At the DFT-r2SCAN level, Cs2ScAgF6 [Fm-3m] shows a B_0 of 50 GPa. At the r²SCAN+D4 level, the (100) surface of LaAg2Al2 intermetallic [I4/mmm] (4.5 Å film) shows a surface energy per unit area of 1.3 J/m². According to DFT-PBEsol, the (10-11) surface of CaZn2Sb2 [P-3m1] (6.8 Å film) has a calculated E_g^dir of 0.765 eV. Experimentally, bulk CaZn2Sb2 (P-3m1) has a band gap of 0.26 eV (polycrystal, thermal gap from the Seebeck maximum). At the BEEF-vdW level, a sheet of BiIn3Sb2Te9 [Cm] (1 layer) (remark: doubtful) shows an ionization potential (IP) of 5.4 eV.